At the evGW0@PBEsol level, AlKTe2 [P42/m] (under biaxial strain of +3% in the (001) plane) shows a calculated band-gap energy of 3.80 eV.
According to DFT-LDA, Al2ScInN4 [P3m1] (same cell size and shape as InGaAl2N4) has a calculated band-gap energy of 1.73 eV.
At the HSE level, Na2MgGeS4 [I-42m] shows a calculated band-gap energy of 3.79 eV.
Experimentally, SiSe2 (phase not stated) has a band gap of 2.4 eV. According to LDA (VWN), SiSe2 [P-3m1] has a calculated band-gap energy of 0.35 eV.
According to HSE, Ga2O6BrCl [R3m] has a calculated band-gap energy of 4.19 eV.
According to HSE, PbInSb [R3m] has a calculated band-gap energy of 0.00 eV.
At the GW (G0W0@r²SCAN) level, InScLa2O6 [P21/c] (under 3 GPa pressure) shows a calculated band-gap energy of 5.65 eV.
According to HSE, HfZn2GeO6 [R3] has a calculated band-gap energy of 4.47 eV.
According to GGA-PBEsol, HgPbBeSe3 [Cm] (same cell size and shape as BeCdHgSe3) has a calculated band-gap energy of 0.79 eV.
At the DFT-LDA level, SeO3 [P-421c] shows a calculated band-gap energy of 2.48 eV.
According to DFT-LDA, InAu4 [Imma] (same cell size and shape as Pt4In) has a calculated band-gap energy of 0.00 eV.
At the optB88-vdW level, Ti5Al2C3 [R-3m] shows a calculated band-gap energy of 0.00 eV.
As measured, ZnTe (P63mc) has a band gap of 2.3 eV (nanostructure, micro-photoluminescence of single nanowires at room temperature). At the HSE level, hexagonal ZnTe [P63mc] (under biaxial strain of -2.4% in the (10-10) plane) shows a calculated band-gap energy of 2.17 eV.
When unstrained Pb3O4 (P42/mbc) is measured, the band gap is 2.1 eV (diffuse reflectance spectroscopy). At the HSE level, minium (Pb3O4) (under biaxial strain of +1% in the (100) plane) shows a calculated band-gap energy of 2.06 eV.
According to HSE, Cu2Mg2Ba3As4 [P-3m1] (uniaxially strained by +2% along [11-20], zero transverse strain) has a calculated band-gap energy of 0.92 eV.
At the SCAN0 level, BiHgBaNa [F-43m] (+1.5% biaxial (111) strain at constant perpendicular cell length) shows a calculated band-gap energy of 1.73 eV.